Computed values

| Compound | Symmetry | System | Theory | Remark | Result | measured |
|---|---|---|---|---|---|---|
| tetragonal AlGaCu$_2$Se$_4$ | No. 121 | - | DFT-r2SCAN | - | m$_e$* 0.11 m0 | - |
| tetragonal Cu$_6$PdPt | No. 123 | - | AM05 | - | N(E) within ~0.2 eV of E$_F$ 0.413 states/eV per atom | - |
| Mg5Zn | P-6m2 | - | DFT-PBEsol | - | ρ$_0$ × λ (∥ c) 10.22 10⁻¹⁶ Ω m² | - |
| tetragonal SnTe$_2$ | No. 139 | - | r2SCAN+rVV10 | - | N(E) within ~0.2 eV of E$_F$ 0.552 states/eV per atom | - |
| chalcopyrite CuBSe$_2$ | No. 122 | -1.5% isotropic strain within the (100) plane | HISS+SOC | without LO-TO splitting | ω$_{max}$(Γ) 647 cm-1 | - |
| monoclinic Zn$_2$Au$_3$ | No. 12 | - | DFT-r2SCAN | - | N(E) within ~0.4 eV of E$_F$ 0.239 states/eV per atom | - |
| Ag4SnIn | P4/mmm | - | AM05 | - | N(E) within ~0.2 eV of E$_F$ 0.264 states/eV per atom | - |
| rhombohedral CdMgSSe | No. 160 | - | DFT-PBEsol | - | lowest Γ-point phonon frequency excluding acoustic modes (imaginary reported as negative) 54.30 cm-1; lattice thermal conductivity at 300 K, averaged over x, y and z 8.389 W m⁻¹ K⁻¹; phonon thermal conductivity perpendicular to the c-axis at 300 K 9.256 W m⁻¹ K⁻¹; lattice thermal conductivity in the c direction at 300 K 6.654 W m⁻¹ K⁻¹; average κ$_L$ at 300 K (isotopically pure) 8.625 W m⁻¹ K⁻¹ | - |
| Mg2SeCl2 | P-3m1 | - | r2SCAN+D3(BJ) | doubtful | hole conductivity effective mass (directional harmonic mean) 0.524 m0 | - |
| trigonal TiSi$_5$C$_6$ | No. 156 | - | GFN1-xTB (tight binding) | - | volume 11.3 Å³/atom | - |
| tetragonal Pt$_6$MgSi | No. 123 | - | HSE03+SOC | - | volume 14.7 Å³/atom | - |
| TaNi | Cmcm | - | HSE12s | - | N(E) within ~0.2 eV of E$_F$ 0.561 states/eV per atom; ⟨v$_F$⟩ 3.253 10⁵ m/s | - |
| ScCo3B2 | P6/mmm | - | DFT-r2SCAN | - | volume 10.0 Å³/atom | volume 10.23 Å³/atom (diffraction) |
| YIrP2 | I-4m2 | - | DFT-HSE06 | - | elastic stiffness constant C$_{13}$ 118.5 GPa; elastic stiffness constant C$_{33}$ 277.3 GPa; elastic stiffness constant C$_{44}$ 98.25 GPa; isotropic Poisson ratio (VRH) 0.297; polycrystalline longitudinal sound velocity 5.514 km/s; transverse acoustic velocity v$_T$ in polycrystalline form 2.966 km/s | - |
| tetragonal CdBeO$_2$ | No. 122 | at 3 gigapascals | DFT-r2SCAN | - | dilatation ΔV/V -1.984 % | - |
| CrCo2 | P63/mmc | - | DFT-r2SCAN | - | elastic stiffness constant C$_{33}$ 549.7 GPa; elastic stiffness constant C$_{44}$ 115.6 GPa; isotropic Poisson ratio (VRH) 0.289; polycrystalline longitudinal sound velocity 7.110 km/s; transverse acoustic velocity v$_T$ in polycrystalline form 3.872 km/s; Debye temperature from elastic constants 589.1 K | - |
| orthorhombic Sc$_4$P$_3$S | No. 65 | - | DFT-r2SCAN | - | mass density 3.417 g/cm³; average nearest-neighbor distance 2.632 Å; lattice constant a 7.490 Å; b-axis length 10.58 Å; lattice parameter c 3.740 Å; average nearest-neighbor distance at the 6-coordinate P site 2.637 Å | - |
| monoclinic Mg$_3$CdSe$_2$STe | No. 8 | - | DFT-r2SCAN | - | mass density 3.782 g/cm³; average nearest-neighbor distance 2.558 Å; lattice constant a 8.532 Å; b-axis length 8.553 Å; lattice parameter c 6.052 Å; cell angle beta (conventional cell) 90.18 ° | - |
| cubic AlMn | No. 221 | +1.6% (110) biaxial strain, out-of-plane dimension fixed | MACE-MPA-0 (machine-learned potential) | - | lowest Γ-point phonon frequency excluding acoustic modes (imaginary reported as negative) 247.2 cm-1 | - |
| ilmenite-type LiNbO3 | R-3 | +3% shear strain between [1-100] and [11-20] | HISS | - | lowest Γ-point phonon frequency excluding acoustic modes (imaginary reported as negative) 157.6 cm-1 | - |
| orthorhombic VLiMgO$_4$ | No. 63 | at 5 gigapascals | DFT-HSE06 | - | computed E$_g$ (direct) 5.188 eV | VLiMgO4 (Cmcm) at ambient pressure: band gap 3.43 eV (powder, UV-Vis diffuse reflectance) |
| Mo6AlSn | Pm-3 | - | DFT-HSE06 | - | computed band gap E$_g$ 0.00 eV | - |
| SrFeOsO6 | P312 | - | rMGGAC | doubtful | largest atomic spin magnetic moment 1.836 μ_B | - |
| monoclinic HgPbSeTe | No. 8 | - | DFT-PBEsol | - | Debye temperature from elastic constants 117.5 K | - |